formula & space group & case & method & remark & result & experiment \\
\hline
CoMoGe$_2$ & P2$_1$ & uniaxially strained by +2% along [010] & PBEsol & - & distance from cobalt to the furthest atom in its first coordination sphere 3.030 angstrom; ⟨ε$_⊥$⟩ -0.626 % & - \\
La$_2$BiSb$_3$ & Aem2 & -3% biaxial strain in (001), no Poisson relaxation & PET-MAD-S 1.6 (machine-learned potential) & - & strain energy per atom 20.98 meV per atom; mean biaxial stress (tension positive) -3.836 GPa & - \\
TiSSe & P3m1 & - & PBE+D3(BJ) & - & mean density of states in a window of roughly ±0.2 eV centred on E$_F$ 0.252 states/eV per atom; mean Fermi velocity ⟨v$_F$⟩ 3.672 10⁵ m/s; polycrystalline shear modulus in the Voigt-Reuss-Hill approximation 30.82 GPa; Hill-averaged Young's modulus 74.33 GPa; single-crystal elastic constant C11 125.3 GPa; single-crystal elastic constant C12 26.51 GPa & - \\
β-Sn$_3$N$_4$ & - & - & revPBE & - & theoretical energy gap 0.3 eV & Sn3N4 (γ, spinel, Fd-3m): band gap = 1.55 eV \\
KFeSe$_2$ & C2/c & (001)-plane biaxial strain: +3% & PET-OMat-S (machine-learned potential) & not the ground state & strain energy per atom 4.013 meV per atom; mean biaxial stress (tension positive) 0.741 GPa & - \\
MoRu3 & P63/mmc & +3% biaxial strain in the (0001) plane & r2SCAN & - & mean density of states in a window of roughly ±0.2 eV centred on E$_F$ 0.962 states/eV per atom; mean biaxial stress (tension positive) 14.89 GPa & - \\
ordered Ge$_{1.5}$Si$_{1.5}$N$_4$ & Pm & +2% biaxial strain in (010), no Poisson relaxation & PET-OMat-S (machine-learned potential) & - & strain energy per atom 13.65 meV per atom; mean biaxial stress (tension positive) 9.080 GPa & - \\
ordered Mg$_{0.25}$Cd$_{0.25}$Zn$_{0.5}$O & R3m & (11$\bar{2}$0)-plane biaxial strain: +2.25% & PBEsol & - & strain energy per atom 7.451 meV per atom; mean biaxial stress (tension positive) 4.523 GPa & - \\
ordered HfSnS$_{3.5}$Se$_{0.5}$ & Cm & - & r2SCAN & - & theoretical energy gap 0.6 eV & - \\
WCo$_3$PtPd$_3$ & P$\bar{4}$m2 & - & PBEsol & - & ρ 13.85 g/cc; ⟨d$_{NN}$⟩ 2.580 angstrom; length of lattice vector a 3.733 angstrom; lattice constant c 7.526 angstrom; avg. NN distance at the Pd site (12 neighbors) 2.667 angstrom & - \\
β-PtAl & - & - & PET-OMat-S (machine-learned potential) & without LO-TO splitting & highest-frequency Γ mode without LO–TO splitting 209 cm^-1 & - \\
Co3PdSi4 & R3 & +1% biaxial strain in the (10-10) plane & GFN1-xTB (tight binding) & - & average volume per atom 12 Å3/atom & - \\
W2MoS9 & Cmmm & - & PET-OMAD-S (machine-learned potential) & - & lowest Γ-point phonon frequency excluding acoustic modes (imaginary reported as negative) -125.4 cm^-1 & - \\
Na$_3$ScAs$_2$ & Cmmm & - & PBEsol & - & length of lattice vector a 8.539 angstrom; cell parameter along the b axis 11.27 angstrom; lattice constant c 3.637 angstrom; ρ 2.502 g/cc; ⟨d$_{NN}$⟩ 2.764 angstrom; shortest Na–neighbor distance in the first coordination shell 2.825 angstrom & - \\
HfSSe & P3m1 & -3.6% biaxial strain in (0001), no Poisson relaxation & optB88-vdW & - & strain energy per atom 32.85 meV per atom; mean biaxial stress (tension positive) -6.501 GPa & - \\
GeNiSi & F$\bar{4}$3m & (001)-plane biaxial strain: -1% & PET-MAD-S 1.6 (machine-learned potential) & - & average volume per atom 14 Å3/atom & - \\
alpha-CdSO4 & Pmn21 & +1% biaxial strain in the (100) plane & HSE06@PBE & - & theoretical energy gap 4.9 eV & - \\
MoIrSiGe & Pmm2 & at 6 GPa & r2SCAN & - & length of lattice vector a 3.007 angstrom; cell parameter along the b axis 4.254 angstrom; lattice constant c 12.83 angstrom; ρ 11.81 g/cc; ⟨d$_{NN}$⟩ 2.582 angstrom; shortest Si–neighbor distance in the first coordination shell 2.561 angstrom & - \\
TaSnS$_2$Se$_2$ & - & 2D slab & LDA & - & mean density of states in a window of roughly ±0.2 eV centred on E$_F$ 0.410 states/eV per atom & - \\
CsCl-type SiRu & Pm$\bar{3}$m & (001)-plane biaxial strain: +0.8% & PBEsol & - & average volume per atom 12 Å3/atom & - \\
ordered Si$_{0.5}$Sn$_{0.5}$ & Imm2 & - & PBEsol & - & average volume per atom 27 Å3/atom & - \\
Co$_2$Pd & I4/mmm & - & PBE & - & magnetic moment per atom 1.3 μ_B/atom & - \\
YAlN2 & P3m1 & - & PBE & - & electron band mass 0.31 m₀ & - \\
HfGeO$_4$ & Cmmm & - & PBE & - & average volume per atom 11 Å3/atom & HfGeO4 (I41/a): volume = 10.34 Å³/atom (diffraction) \\